Ti6MoCu (I4/mmm), (100) surface, 6.4 Å film / MACE-MPA-0 (machine-learned potential) / surface energy σ: 1.8 J/m²
LiPtPd₂ (Cmmm, no. 65) / r2SCAN+SOC / density of states within about 0.4 eV of the Fermi energy: 0.726 states/eV per atom
ScRh₄Ga₃ (Pmmm, no. 47), neutral Sc_Rh defect (next to 6 Ga, 6 Rh and 2 Sc), 32-atom cell, from the pure elements / r2SCAN+SOC (remark: doubtful: it includes the strain energy of another functional's geometry) / formation energy E_f: 1.5 eV
Nb₂PdS₆ (C2/m, no. 12) / rVV10 / bulk modulus: 47 GPa
Sc₂AuAl₃(101̄0) surface (P6₃/mmc, no. 194), 13.9 Å film / DFT (PBEsol) / density of states within about 0.2 eV of the Fermi energy: 0.846 states/eV per atom
MoMn₂B₄ (Immm, no. 71), neutral B_Mn defect, 35-atom cell / BEEF-vdW / density of states within about 0.4 eV of the Fermi energy: 0.420 states/eV per atom / spin polarization around the Fermi energy: -21.17 % / total spin magnetic moment of the cell: 14.05 Bohr magnetons / maximum site-projected spin moment: 1.955 Bohr magnetons
Mg₃RhAl₃Si₂ (P6̄2m, no. 189) / DFT (LDA) / calculated band gap Eg: 0.0 eV
Mn₃Sn, (101̄0)-oriented film, about 9 Å thick, with Pt for the outermost Sn / HSEsol / density of states within about 0.2 eV of the Fermi energy: 0.325 states/eV per atom / spin polarization around the Fermi energy: -22.78 % / maximum site-projected spin moment: 4.144 Bohr magnetons
LaNbO₄ (I4₁/a, no. 88), Re_Nb defect, 1 in 8 / hybrid DFT (HSE06) (remark: doubtful) / calculated largest eigenvalue gap in the neighborhood of the Fermi level: 2.437 eV; vs experimental value: undoped LaNbO4 (monoclinic fergusonite, C2/c): band gap = 4.35 eV (powder, UV-vis diffuse reflectance)
RhCo, (110)-oriented film, about 9 Å thick ({100} on the underlying cubic axes) / hybrid DFT (HSE06) / density of states within about 0.2 eV of the Fermi energy: 0.441 states/eV per atom / spin polarization around the Fermi energy: -45.97 % / maximum site-projected spin moment: 2.434 Bohr magnetons
NbCo₄Al (F4̄3m, no. 216), Cd_Al defect, 1 in 4 / hybrid DFT (HSE06) / density of states within about 0.4 eV of the Fermi energy: 0.372 states/eV per atom / spin polarization around the Fermi energy: -21.54 % / total spin magnetic moment of the cell: 24.12 Bohr magnetons / maximum site-projected spin moment: 1.990 Bohr magnetons
BaMg2Ag2Ga2 (R-3m), (11-20) surface, 11.3 Å film / HISS (remark: doubtful) / density of states within about 0.2 eV of the Fermi energy: 0.445 states/eV per atom
BiSb3Se4Cl4 (Cm) / HSE06+D3(BJ) / calculated band gap Eg: 1.6 eV
MgV₄AlC₂(112̄0) surface (P6̄m2, no. 187), 4.4 Å film / r2SCAN+D3(BJ) / work function: 3.9 eV
AuCu₃ (P6₃/mmc, no. 194) / BEEF-vdW / density of states within about 0.4 eV of the Fermi energy: 0.316 states/eV per atom
Hf₄S₃Se₄Te (P3m1, no. 156) / r2SCAN+D3(BJ) / unit cell dimension a: 3.727 Å / lattice parameter c: 24.69 Å
Fe9Al2In10 (C2) / DFT (PBEsol) / magnetic moment: 0.9 μB per atom
FrGaP (Immm, no. 71), Si_P defect, 25% Si / SCAN+rVV10 / density of states within about 0.4 eV of the Fermi energy: 0.302 states/eV per atom
Zr₁₀ZnCdPb₆ (P3̄1m, no. 162) / PET-MAD-S 1.6 (machine-learned potential) / ΔEf: -0.4 eV atom⁻¹
Sn₂GeSe₃ (P3m1, no. 156) / DFT (PBEsol) (remark: without LO-TO splitting) / ω_max(Γ): 171 cm⁻¹
MgLa2Co2 (P4/mbm), Rh substituting for Co, 1 in 12 / DFT (PBEsol) (remark: doubtful) / density of states within about 0.4 eV of the Fermi energy: 1.151 states/eV per atom / spin polarization around the Fermi energy: -3.63 % / total spin magnetic moment of the cell: 0.639 Bohr magnetons / maximum site-projected spin moment: 0.571 Bohr magnetons
Pb8S6SeTe (P2/m), Bi substituting for Pb (site 3 of 4), 1 in 16 / r2SCAN+rVV10 / energy of substitution: 1.2 eV
δ′-SrSiO₃, Se_O defect (site 3 of 6), 1 in 24 / r2SCAN+D4 / calculated largest eigenvalue gap in the neighborhood of the Fermi level: 4.607 eV / calculated E_gap (HOMO-LUMO): 4.607 eV
LaY₂Pd₉ (P4/mmm, no. 123), neutral V_Pd defect (site 1 of 4), 24-atom cell / hybrid DFT (HSE06) / density of states within about 0.4 eV of the Fermi energy: 0.238 states/eV per atom
Ti₂Au₂AlIn (Amm2, no. 38) / DFT (r2SCAN) / elastic-constant Debye temperature TD: 295.8 K
Ba₂MgAg₃Sn₄ (P4̄m2, no. 115), neutral V_Ag defect (5-fold site), 30-atom cell / SG4 / density of states within about 0.4 eV of the Fermi energy: 0.479 states/eV per atom
MgCd₂HgTe₄ (I4̄2m, no. 121) / DFT (r2SCAN) / calculated largest eigenvalue gap in the neighborhood of the Fermi level: 1.165 eV / calculated E_gap (HOMO-LUMO): 1.165 eV
gamma′-Ni₃Al(311) surface (Pm3̄m, no. 221), 6.4 Å film / DFT (LDA) / density of states within about 0.2 eV of the Fermi energy: 1.180 states/eV per atom / spin polarization around the Fermi energy: -29.05 % / maximum site-projected spin moment: 0.285 Bohr magnetons
Ga₂AlBP₄ (P3m1, no. 156) / HISS / calculated largest eigenvalue gap in the neighborhood of the Fermi level: 1.878 eV / calculated E_gap (HOMO-LUMO): 1.878 eV
Cu₂TiF₆ (P3̄1m, no. 162) / hybrid DFT (HSE06) / median optical excitation energy: 8.473 eV
TiNbCN (P6̄m2, no. 187) / PET-MAD-S 1.6 (machine-learned potential) / bulk modulus: 210 GPa
MgCd₂Zn₃O₆ (Pm, no. 6), neutral Hᵢ defect, 24-atom cell, from the pure elements / PET-OMat-S (machine-learned potential) / formation energy E_f: 0.5 eV